First-principles data

Experiment gives unstrained LaP (Fm-3m) a volume of 27.18 Å³/atom (diffraction). According to PBE, rock-salt lanthanum monophosphide (under biaxial strain of +1.2% in the (001) plane) has a V/N of 28 Å³ per atom.
At the PET-OMat-S (machine-learned potential) level, Co4AlLiSe8 (F-43m, cubic) shows a polycrystalline longitudinal sound velocity of 4.351 km s⁻¹, an aggregate shear-wave velocity VS of 2.162 km s⁻¹ and a θD from the mean sound velocity of 270.7 K.
Measurements on unstrained SnO2 (cassiterite, P42/mnm) find a density of 6.9 g/cm³ (average for mineral). According to PBE, tin(IV) oxide (I4/m, tetragonal) (-1.6% axial strain in the [001] direction) has a unit-cell parameter a of 10.87 Å, a unit-cell parameter c of 3.182 Å, a ρ of 5.327 g/cm3, an average nearest-neighbour interatomic distance of 2.085 Å, a minimum first-shell distance around Sn of 2.082 Å and a maximum distance from Sn to its first-shell neighbors of 2.155 Å.
At the SCAN level, BaSrZr2O6 (I-42m) shows a me* of 0.70 mₑ.
According to rev-vdW-DF2, W2SeTe3 (P3m1, trigonal) has a V/N of 24 Å³ per atom.
At the PBEsol level, WTaSe4 (P-6m2, hexagonal) (remark: doubtful: it includes the strain energy of another functional's geometry) shows a formation enthalpy of -0.7 eV per atom.
At the PBEsol level, SrCs3 (Pm-3m, cubic) (remark: without LO-TO splitting) shows a highest optical phonon frequency at Γ of 52 1/cm.
According to LDA, TiLi8GeO8 (Amm2, orthorhombic) has a me* of 0.92 mₑ.